At the r2SCAN+D3(BJ) level, Sn2PtS3Se3 [P3m1, #156] (under uniaxial strain of +2.4% in the [0001] direction) (remark: without LO-TO splitting) shows an ω_max(Γ) of 339 cm⁻¹.
According to r²SCAN, TlPbGaCl6 [P3, #143] (remark: without LO-TO splitting) has an ω_max(Γ) of 293 cm⁻¹.
At the r²SCAN level, alpha-VIr [Cmmm, #65] (remark: without LO-TO splitting) shows an ω_max(Γ) of 350 cm⁻¹.
At the PET-OMAD-S (machine-learned potential) level, CaMgScIn [F-43m, #216] (remark: without LO-TO splitting) shows an ω_max(Γ) of 225 cm⁻¹.
At the PBEsol level, SiSe2 (silicon diselenide) [I-42d, #122] (at 3 gigapascals) (remark: without LO-TO splitting) shows an ω_max(Γ) of 453 cm⁻¹. Experimentally, SiSe2 (bulk chain structure of edge-sharing tetrahedra, Ibam) at ambient pressure has a highest zone-centre phonon of 515 cm⁻¹ (Raman).
At the r²SCAN level, ZrAl3-type Pd3In [I4/mmm, #139] (under uniaxial strain of +1% in the [001] direction) (remark: without LO-TO splitting) shows an ω_max(Γ) of 198 cm⁻¹.
At the PET-OMat-S (machine-learned potential) level, NiCuAl [Cmcm, #63] ((010)-plane biaxial strain: -1.2%) (remark: without LO-TO splitting) shows an ω_max(Γ) of 349 cm⁻¹.
According to PBEsol, CaAcGaO4 [I4mm, #107] (remark: without LO-TO splitting) has an ω_max(Γ) of 657 cm⁻¹.